First-principles data

* VThN3 in R3c, rhombohedral, temperature: 300: DFT (r2SCAN) κ_L along the highest-κ direction at room temperature (r2SCAN, BTE) 5.17 W/m-K, isotopically pure average lattice thermal conductivity at room temperature (r2SCAN, BTE) 5.09 W/m-K, four-phonon scattering rate of heat-carrying phonons normalized to their total rate at room temperature (Boltzmann equation, r2SCAN functional) 5.6 %, phonon mean-free-path at a normalised accumulated thermal conductivity of 0.5 at room temperature (Peierls–Boltzmann equation, r²SCAN) 26.5 nm, lattice thermal conductivity along the a axis at room temperature from the Boltzmann transport equation with r2SCAN 5.04 W/m-K, BTE-calculated b-direction phonon thermal conductivity κ_ph at room temperature in r2SCAN 5.04 W/m-K
* Co2Ba5N4 in P4/ncc, tetragonal, temperature: 300: DFT (r2SCAN) (remark: without scattering by spins) κ_L along the highest-κ direction at room temperature (r2SCAN, BTE) 1.18 W/m-K, isotopically pure average lattice thermal conductivity at room temperature (r2SCAN, BTE) 1.10 W/m-K, lattice thermal conductivity along the a axis at room temperature from the Boltzmann transport equation with r2SCAN 1.06 W/m-K, BTE-calculated b-direction phonon thermal conductivity κ_ph at room temperature in r2SCAN 1.06 W/m-K, lattice thermal conductivity along [001] at room temperature obtained by solving the BTE with r2SCAN force constants 1.18 W/m-K
* ZnCu2GeSe4 in I-4, tetragonal, temperature: 300: DFT (r2SCAN) κ_L along the highest-κ direction at room temperature (r2SCAN, BTE) 6.44 W/m-K, isotopically pure average lattice thermal conductivity at room temperature (r2SCAN, BTE) 6.47 W/m-K, four-phonon scattering rate of heat-carrying phonons normalized to their total rate at room temperature (Boltzmann equation, r2SCAN functional) 13.9 %, phonon mean-free-path at a normalised accumulated thermal conductivity of 0.5 at room temperature (Peierls–Boltzmann equation, r²SCAN) 165.9 nm, lattice thermal conductivity along the a axis at room temperature from the Boltzmann transport equation with r2SCAN 6.38 W/m-K, BTE-calculated b-direction phonon thermal conductivity κ_ph at room temperature in r2SCAN 6.38 W/m-K; vs lab value: ZnCu2GeSe4 (phase not stated): thermal conductivity = 3.21 W/(m K) (300 K)
* AlMgLiO3 in Imm2, orthorhombic, temperature: 300: DFT (r2SCAN) κ_L along the highest-κ direction at room temperature (r2SCAN, BTE) 28.97 W/m-K, isotopically pure average lattice thermal conductivity at room temperature (r2SCAN, BTE) 23.51 W/m-K, four-phonon scattering rate of heat-carrying phonons normalized to their total rate at room temperature (Boltzmann equation, r2SCAN functional) 9.0 %, phonon mean-free-path at a normalised accumulated thermal conductivity of 0.5 at room temperature (Peierls–Boltzmann equation, r²SCAN) 47.3 nm, lattice thermal conductivity along the a axis at room temperature from the Boltzmann transport equation with r2SCAN 28.97 W/m-K, BTE-calculated b-direction phonon thermal conductivity κ_ph at room temperature in r2SCAN 23.52 W/m-K
* AlLu5TeO12 in C2, monoclinic, temperature: 300: DFT (r2SCAN) κ_L along the highest-κ direction at room temperature (r2SCAN, BTE) 10.23 W/m-K, isotopically pure average lattice thermal conductivity at room temperature (r2SCAN, BTE) 9.12 W/m-K, four-phonon scattering rate of heat-carrying phonons normalized to their total rate at room temperature (Boltzmann equation, r2SCAN functional) 3.2 %, phonon mean-free-path at a normalised accumulated thermal conductivity of 0.5 at room temperature (Peierls–Boltzmann equation, r²SCAN) 85.4 nm, lattice thermal conductivity along the a axis at room temperature from the Boltzmann transport equation with r2SCAN 8.25 W/m-K, BTE-calculated b-direction phonon thermal conductivity κ_ph at room temperature in r2SCAN 10.23 W/m-K
* 2H-WS2 in P6_3/mmc, hexagonal, temperature: 300: r2SCAN+rVV10 κ_L along the highest-κ direction at room temperature (r2SCAN, BTE) 195.70 W/m-K, isotopically pure average lattice thermal conductivity at room temperature (r2SCAN, BTE) 173.74 W/m-K, four-phonon scattering rate of heat-carrying phonons normalized to their total rate at room temperature (Boltzmann equation, r2SCAN functional) 5.1 %, phonon mean-free-path at a normalised accumulated thermal conductivity of 0.5 at room temperature (Peierls–Boltzmann equation, r²SCAN) 350.8 nm, lattice thermal conductivity along the a axis at room temperature from the Boltzmann transport equation with r2SCAN 195.70 W/m-K, BTE-calculated b-direction phonon thermal conductivity κ_ph at room temperature in r2SCAN 195.70 W/m-K; vs lab value: thermal conductivity = 124 W/(m K) (in the basal plane, 295 K)
* AlCo3O6 in I4_1/amd, tetragonal: DFT (r2SCAN) κ_L along the highest-κ direction at room temperature (r2SCAN, BTE) 67.53 W/m-K
* ZnCdSbAs in P2_12_12_1, orthorhombic, temperature: 300: DFT (r2SCAN) κ_L along the highest-κ direction at room temperature (r2SCAN, BTE) 1.82 W/m-K, isotopically pure average lattice thermal conductivity at room temperature (r2SCAN, BTE) 1.63 W/m-K, four-phonon scattering rate of heat-carrying phonons normalized to their total rate at room temperature (Boltzmann equation, r2SCAN functional) 10.0 %, phonon mean-free-path at a normalised accumulated thermal conductivity of 0.5 at room temperature (Peierls–Boltzmann equation, r²SCAN) 82.9 nm, lattice thermal conductivity along the a axis at room temperature from the Boltzmann transport equation with r2SCAN 1.41 W/m-K, BTE-calculated b-direction phonon thermal conductivity κ_ph at room temperature in r2SCAN 1.64 W/m-K
* La2Si2P5H in P2_1, monoclinic, temperature: 300: DFT (r2SCAN) κ_L along the highest-κ direction at room temperature (r2SCAN, BTE) 8.34 W/m-K, isotopically pure average lattice thermal conductivity at room temperature (r2SCAN, BTE) 5.71 W/m-K, four-phonon scattering rate of heat-carrying phonons normalized to their total rate at room temperature (Boltzmann equation, r2SCAN functional) 3.7 %, phonon mean-free-path at a normalised accumulated thermal conductivity of 0.5 at room temperature (Peierls–Boltzmann equation, r²SCAN) 51.9 nm, lattice thermal conductivity along the a axis at room temperature from the Boltzmann transport equation with r2SCAN 5.76 W/m-K, BTE-calculated b-direction phonon thermal conductivity κ_ph at room temperature in r2SCAN 8.34 W/m-K
* Ru2Ba3O10 in P3, trigonal, temperature: 300: DFT (r2SCAN) (remark: without scattering by spins) κ_L along the highest-κ direction at room temperature (r2SCAN, BTE) 0.48 W/m-K, isotopically pure average lattice thermal conductivity at room temperature (r2SCAN, BTE) 0.45 W/m-K, lattice thermal conductivity along the a axis at room temperature from the Boltzmann transport equation with r2SCAN 0.43 W/m-K, BTE-calculated b-direction phonon thermal conductivity κ_ph at room temperature in r2SCAN 0.43 W/m-K, lattice thermal conductivity along [001] at room temperature obtained by solving the BTE with r2SCAN force constants 0.48 W/m-K
* SnPb3Cs4 in P-43n, cubic, temperature: 300: DFT (r2SCAN) κ_L along the highest-κ direction at room temperature (r2SCAN, BTE) 0.19 W/m-K, isotopically pure average lattice thermal conductivity at room temperature (r2SCAN, BTE) 0.19 W/m-K, four-phonon scattering rate of heat-carrying phonons normalized to their total rate at room temperature (Boltzmann equation, r2SCAN functional) 9.0 %, phonon mean-free-path at a normalised accumulated thermal conductivity of 0.5 at room temperature (Peierls–Boltzmann equation, r²SCAN) 20.9 nm, lattice thermal conductivity along the a axis at room temperature from the Boltzmann transport equation with r2SCAN 0.19 W/m-K, BTE-calculated b-direction phonon thermal conductivity κ_ph at room temperature in r2SCAN 0.19 W/m-K
* GaLuO3 in R-3, rhombohedral: DFT (r2SCAN) κ_L along the highest-κ direction at room temperature (r2SCAN, BTE) 7.31 W/m-K